First-principles data

At the DFT (PBE) level, cubic PtHg2 (space group No. 225) shows a mean atomic volume of 23.2 Å3/atom. When PtHg2 (P4/mmm) is measured, the volume is 21.33 Å³/atom (diffraction). At the DFT (PBE) level, C15 ZrMo2 (space group Fd-3m) shows a mean atomic volume of 18.3 Å3/atom. Experiment gives it a volume of 18.36 Å³/atom (diffraction).